WC predicts that C3 Ta1 Ti2 (P-3m1, #164) (with the lattice vectors of ZrTi2C3) has a density of states within about 0.2 eV of the Fermi level of 0.271 states/eV per atom.
r2SCAN meta-GGA predicts that RuMo (P-3m1) has a density of states within about 0.2 eV of the Fermi level of 0.840 states/eV per atom, a mean Fermi velocity of 4.589 10⁵ m/s, a Drude plasma energy (mean over directions) of 6.646 eV, a Drude plasma energy (in the basal plane) of 7.308 eV, a resistivity times mean free path, ρλ (mean over directions) of 6.492 10⁻¹⁶ Ω m² and a resistivity times mean free path, ρλ (in the basal plane) of 5.361 10⁻¹⁶ Ω m².
r2SCAN meta-GGA gives Hf1 N3 Nb1 Ti1 (I4mm, #107) a density of states within about 0.2 eV of the Fermi level of 0.316 states/eV per atom, a Drude plasma energy (mean over directions) of 7.102 eV, a Drude plasma energy (in the basal plane) of 8.599 eV, a Drude plasma energy (along c) of 1.855 eV, a resistivity times mean free path, ρλ (mean over directions) of 8.140 10⁻¹⁶ Ω m² and a resistivity times mean free path, ρλ (in the basal plane) of 5.599 10⁻¹⁶ Ω m².
BLYP gives N1 Ti1 W1 (Pmn2_1, #31) a density of states within about 0.2 eV of the Fermi level of 0.540 states/eV per atom.
AM05 gives aluminum (Fm-3m, #225) (+0.8% isotropic strain within the (111) plane) a density of states within about 0.2 eV of the Fermi level of 0.391 states/eV per atom, a mean Fermi velocity of 14.82 10⁵ m/s, a Drude plasma energy (mean over directions) of 12.44 eV, a Drude plasma energy (in the basal plane) of 12.48 eV, a Drude plasma energy (along c) of 12.35 eV and a resistivity times mean free path, ρλ (mean over directions) of 5.013 10⁻¹⁶ Ω m². Measurements on unstrained Al (Fm-3m) find a plasma energy of 15 eV, a plasma energy of 12.3 eV (Drude fit to optical data), a plasma energy of 14.76 eV (Drude fit to measurements, epsilon infinity taken as 1) and a product of resistivity and mean free path of 7.6 10⁻¹⁶ Ω m² (single crystal, by Fuchs' model, residual resistivity against thickness).
r2SCAN meta-GGA predicts that copper (Fm-3m, #225) (-1.6% isotropic strain within the (001) plane) has a density of states within about 0.2 eV of the Fermi level of 0.284 states/eV per atom, a mean Fermi velocity of 11.42 10⁵ m/s, a Drude plasma energy (mean over directions) of 9.301 eV, a Drude plasma energy (in the basal plane) of 9.287 eV, a Drude plasma energy (along c) of 9.328 eV and a resistivity times mean free path, ρλ (mean over directions) of 6.517 10⁻¹⁶ Ω m². When unstrained Cu (Fm-3m) is measured, the plasma energy is 9.04 eV (unscreened Drude value), the plasma energy is 8.8 eV (Drude fit to optical data) and the plasma energy is 9.3 eV (bulk).
DFT-LDA gives beryllium (P6_3/mmc, #194) (uniaxial [0001] strain of +2.4%) a density of states within about 0.2 eV of the Fermi level of 0.057 states/eV per atom, a Drude plasma energy (mean over directions) of 5.221 eV, a Drude plasma energy (in the basal plane) of 5.590 eV, a Drude plasma energy (along c) of 4.393 eV, a resistivity times mean free path, ρλ (mean over directions) of 22.34 10⁻¹⁶ Ω m² and a resistivity times mean free path, ρλ (in the basal plane) of 19.98 10⁻¹⁶ Ω m².
DFT (PBE) predicts that β-tin Si (I41/amd) has a density of states within about 0.2 eV of the Fermi level of 0.351 states/eV per atom and a mean Fermi velocity of 12.60 10⁵ m/s.
DFT-LDA predicts that Ag1 Ir2 Ni1 (P4/mmm, #123) has a density of states within about 0.2 eV of the Fermi level of 1.380 states/eV per atom.
r2SCAN meta-GGA predicts that tetragonal diplatinum silicide has a density of states within about 0.2 eV of the Fermi level of 0.234 states/eV per atom and a mean Fermi velocity of 11.23 10⁵ m/s.
DFT-LDA predicts that TaC (P-62m) has a density of states within about 0.2 eV of the Fermi level of 0.663 states/eV per atom.
rVV10 predicts that cubic Laves phase SrIr2 (+1.5% isotropic strain within the (001) plane) has a density of states within about 0.2 eV of the Fermi level of 1.024 states/eV per atom.
DFT (PBEsol) gives W4Ti (R-3m) a density of states within about 0.2 eV of the Fermi level of 0.441 states/eV per atom, a shear modulus (Hill average) of 118.2 GPa, a Young's modulus (Hill average) of 310.3 GPa, an elastic constant C11 of 429.9 GPa, an elastic constant C12 of 200.9 GPa and an elastic constant C13 of 204.9 GPa.
DFT (PBEsol) gives La1 Zn1 (Pm-3m, #221) (with the lattice vectors of LaCd) a density of states within about 0.2 eV of the Fermi level of 1.170 states/eV per atom and a mean Fermi velocity of 3.546 10⁵ m/s.
r2SCAN meta-GGA gives C1 Hf1 O1 Zr1 (P4/mmm, #123) (with the lattice vectors of HfZrCN) a density of states within about 0.2 eV of the Fermi level of 0.348 states/eV per atom and a mean Fermi velocity of 7.750 10⁵ m/s.
DFT (PBE) gives fcc silver a density of states within about 0.2 eV of the Fermi level of 0.274 states/eV per atom, a mean Fermi velocity of 13.95 10⁵ m/s, a shear modulus (Hill average) of 27.52 GPa, a Young's modulus (Hill average) of 74.98 GPa, an elastic constant C11 of 110.5 GPa and an elastic constant C12 of 80.86 GPa. When it is measured, the shear modulus is 30.3 GPa (293 K, isotropic aggregate), the Young's modulus is 81 GPa, the C11 is 124 GPa (single crystal, 300 K) and the C12 is 92 GPa (cubic, 298 K).
DFT (PBEsol) gives face-centered tetragonal indium (at a pressure of 2 GPa) a density of states within about 0.2 eV of the Fermi level of 0.389 states/eV per atom, a mean Fermi velocity of 16.43 10⁵ m/s, a shear modulus (Hill average) of 8.31 GPa, a Young's modulus (Hill average) of 23.74 GPa, an elastic constant C11 of 78.01 GPa and an elastic constant C12 of 34.83 GPa. Measurements on In (I4/mmm) at ambient pressure find a C12 of 39.5 GPa (single crystal, 293 K). Measurements on In (face-centred tetragonal, I4/mmm) at ambient pressure find a shear modulus of 3.73 GPa. Measurements on In (tetragonal, I4/mmm) at ambient pressure find a Young's modulus of 10.79 GPa and a C11 of 45.35 GPa (single crystal, 300 K, adiabatic).
DFT (PBEsol) predicts that C4 Ta3 Ti1 (Pm-3m, #221) (remark: doubtful) has a density of states within about 0.2 eV of the Fermi level of 0.286 states/eV per atom.
r2SCAN meta-GGA gives alpha-tin (Fd-3m, #227) (+1% isotropic strain within the (001) plane) a density of states within about 0.2 eV of the Fermi level of 0.035 states/eV per atom, an energy relative to the unstrained cell of 1.474 meV/atom and a mean in-plane stress, positive in tension of 0.652 GPa.
DFT (PBE) predicts that N1 Nb1 Zr1 (P3m1, #156) has a density of states within about 0.2 eV of the Fermi level of 0.329 states/eV per atom and a mean Fermi velocity of 3.373 10⁵ m/s.
DFT (PBEsol) predicts that C4 Si3 Ta1 (P3m1, #156) has a density of states within about 0.2 eV of the Fermi level of 0.296 states/eV per atom, a shear modulus (Hill average) of 117.9 GPa, a Young's modulus (Hill average) of 299.1 GPa, an elastic constant C11 of 433.3 GPa, an elastic constant C12 of 115.3 GPa and an elastic constant C13 of 87.41 GPa.
DFT-LDA predicts that full-Heusler HfNi2Sn has a density of states within about 0.2 eV of the Fermi level of 0.499 states/eV per atom and a mean Fermi velocity of 4.104 10⁵ m/s.
DFT (PBEsol) gives D022 titanium trialuminide a density of states within about 0.2 eV of the Fermi level of 0.432 states/eV per atom, a mean Fermi velocity of 4.682 10⁵ m/s, a Drude plasma energy (mean over directions) of 4.234 eV, a Drude plasma energy (in the basal plane) of 4.365 eV, a Drude plasma energy (along c) of 3.960 eV and a resistivity times mean free path, ρλ (mean over directions) of 14.45 10⁻¹⁶ Ω m².
DFT (PBE) predicts that Ge5 Sn1 (I-4m2, #119) (remark: doubtful) has a density of states within about 0.2 eV of the Fermi level of 0.057 states/eV per atom.